At the PBE+SOC level, TiSSe in P3m1 (on the lattice of HfSSe) (remark: doubtful: the gap is so narrow that the bands may be crossed or inverted) shows a computed smallest direct gap of 0.140 eV.
According to HSE06, Cd3ZnSe4 in P3m1 (+3% uniaxial strain along [11-20]) has a computed smallest direct gap of 1.645 eV.
According to GGA-PBEsol, an isolated sheet of NiPtO₄ has a computed smallest direct gap of 0.604 eV.
At the rVV10 level, orthorhombic BaZrS₃ in Pnma (same cell size and shape as BaZrSe₃) shows a computed smallest direct gap of 0.934 eV. Experiment gives unstrained BaZrS3 (distorted perovskite, Pnma) a band gap of 1.81 eV (ceramic, 300 K, photoluminescence).